Calculated properties

According to r2SCAN, Sb4Sn3 [I-43d] (at 3 GPa) (remark: doubtful: it includes the strain energy of another functional's geometry) has a ΔH relative to P63/m of -67.28 meV atom⁻¹. According to r2SCAN, AlInN4Sc2 [Imma] (at 9 GPa) has a calculated E_gap of 0.96 eV. According to MACE-MPA-0 (machine-learned potential), Al2BiLaO6 [P4/mmm] has a shear modulus (VRH average) of 113.7 GPa, a Hill-averaged Young's modulus of 286.2 GPa, an elastic stiffness constant C11 of 316.1 GPa, an elastic stiffness constant C12 of 137.1 GPa, an elastic stiffness constant C13 of 137.7 GPa and an elastic stiffness constant C33 of 316.5 GPa. At the PET-MAD-S 1.6 (machine-learned potential) level, hexagonal-diamond Ge [P63/mmc] (+1% uniaxial strain along [11-20], other dimensions held) (remark: without LO-TO splitting) shows a top zone-centre optical mode of 288 cm⁻¹. Experiment gives unstrained Ge (4-layer polytype, P63/mmc) a highest zone-centre phonon of 299 cm⁻¹ (powder, Raman). According to PBE, tetragonal double perovskite GaO6SbSr2 has an a of 5.595 Å, a c lattice constant of 8.116 Å, a density of 6.049 g/cm3 and an average distance from each atom to its closest neighbor of 2.127 Å. Experimentally, GaO6SbSr2 (I4/m) has a = 7.88 Å (tetragonal) and a density of 6.22 g/cm³ (tetragonal). At the PBEsol level, AsOsTi [P31m] (on the lattice of TiOsP) shows a D(E) averaged from about 0.2 eV below to about 0.2 eV above EF of 0.691 states/eV per atom. According to PBE+D3, Ba2HgAl2O6 [R-3m] (on the lattice of Ba2HgGa2O6) has a calculated direct gap Eg,dir of 0.996 eV. At the PBEsol level, GeO8SiSn2 [C2] (-3% uniaxial strain along [100]) shows a V/N of 15.4 Å3/atom. According to RPBE, Te2TiZr6 [P-62m] has a ΔHf of -0.39 eV atom⁻¹. At the r2SCAN level, C2HfSi [P6_3mc] (remark: doubtful: it includes the strain energy of another functional's geometry) shows a ΔHf of -0.21 eV atom⁻¹. According to PBE, Mg2Pt [P6222] (on the lattice of Mg2Ni) has a D(E) averaged from about 0.4 eV below to about 0.4 eV above EF of 0.335 states/eV per atom. According to PBE+D3(BJ), HfSTe [P-3m1] has a V/N of 25.1 Å3/atom. According to r2SCAN, Al2HfO6Pb [P4/mmm] has an electron effective mass of 0.56 m₀. At the LDA level, BiInLi2 [Fm-3m] (at 2 GPa) shows a longitudinal acoustic velocity (polycrystalline average) of 3.185 km s⁻¹, a transverse wave speed cT in a polycrystalline solid of 1.702 km s⁻¹ and a θD from elastic constants of 209.6 K. According to GFN1-xTB (tight binding), w-indium(III) nitride has a shear modulus (VRH average) of 28.57 GPa, a Hill-averaged Young's modulus of 76.25 GPa, an elastic stiffness constant C11 of 118.8 GPa, an elastic stiffness constant C12 of 56.97 GPa, an elastic stiffness constant C13 of 52.35 GPa and an elastic stiffness constant C33 of 131.0 GPa. Experiment gives it a C12 of 104 GPa (wurtzite, 300 K). Experiment gives InN (P63mc) a C11 of 225 GPa (film, grazing-incidence inelastic x-ray scattering), a C13 of 108 GPa (film, grazing-incidence inelastic x-ray scattering) and a C33 of 265 GPa (film, grazing-incidence inelastic x-ray scattering). At the AM05 level, ThGa2 [I41/amd] (+0.8% biaxial strain in the (001) plane) shows an E(ε) − E(0) of 1.551 meV atom⁻¹ and a mean in-plane normal stress in the tension-positive convention of 1.535 GPa. At the PBE+D3(BJ) level, S4SnTi [Cm] (-2% biaxial strain in the (100) plane) shows a D(E) averaged from about 0.4 eV below to about 0.4 eV above EF of 0.185 states/eV per atom, an E(ε) − E(0) of 7.601 meV atom⁻¹ and a mean in-plane normal stress in the tension-positive convention of -2.904 GPa. At the PBEsol+D3(BJ) level, As3Ga5InP3 [Cm] (-1.5% biaxial strain in the (001) plane) shows an electron effective mass of 0.10 m₀. At the LDA level, BiCr6Ga [P-6m2] shows a D(E) averaged from about 0.2 eV below to about 0.2 eV above EF of 1.156 states/eV per atom, a maximum spin magnetic moment on a single atom of 0.000 μB and an electron spin polarization in an energy window around EF of 26.94 %. According to PBEsol, wurtzite magnesium telluride [P6_3mc] (+2% biaxial strain in the (11-20) plane) has an ε⊥ (normal to the (11-20) plane) of -1.998 %. According to PBEsol, ScInGeSiO7 [P1] has a hole effective mass (harmonic mean over directions) of 1.998 m₀. At the PBEsol level, AuAg2Sn [Pmm2] (+1.6% biaxial strain in the (010) plane, other dimensions held) shows a calculated E_gap of 0.00 eV. At the PET-OMat-S (machine-learned potential) level, Ag3Ga3Sn2 [Pmm2] (at 1 GPa) shows a V/N of 20.4 Å3/atom. At the LAK level, zinc silicon nitride (ZnSiN2) [P3m1] (-0.75% biaxial strain in the (0001) plane) shows an E(ε) − E(0) of 1.779 meV atom⁻¹ and a mean in-plane normal stress in the tension-positive convention of -3.006 GPa. At the PBE level, PtCoOSe [R3m] (+3% uniaxial strain along [11-20], other dimensions held) shows an average distance from each atom to its closest neighbor of 2.082 Å, a minimum first-shell coordination distance d_min of Co of 2.066 Å and a longest Co–neighbour distance in the first coordination sphere of 2.263 Å. According to LDA, B4InP5 [R3m] (remark: doubtful) has a D(E) averaged from about 0.2 eV below to about 0.2 eV above EF of 0.160 states/eV per atom. At the PBEsol level, an atomically thin sheet of NbS4W shows a D(E) averaged from about 0.2 eV below to about 0.2 eV above EF of 0.444 states/eV per atom. At the PBE level, AlB2P3 [P3m1] (+0.5% uniaxial strain along [0001]) shows a mean transverse normal strain of -0.091 %. At the PBE level, Ga4PAs2Sb [Pm] (remark: without LO-TO splitting) shows a top zone-centre optical mode of 324 cm⁻¹. According to rev-vdW-DF2, ordered MoS1.5Te0.5 [P3m1] (P3m1 order with 14% unlike pairs) has a V/N of 19.5 Å3/atom. At the PBEsol level, GePdPt3Si3 [Pm] (+3% biaxial strain in the (100) plane) shows a D(E) averaged from about 0.2 eV below to about 0.2 eV above EF of 0.299 states/eV per atom, an E(ε) − E(0) of 21.64 meV atom⁻¹ and a mean in-plane normal stress in the tension-positive convention of 7.411 GPa. At the PBEsol level, AlBP2 [P-4m2] shows a V/N of 15.7 Å3/atom.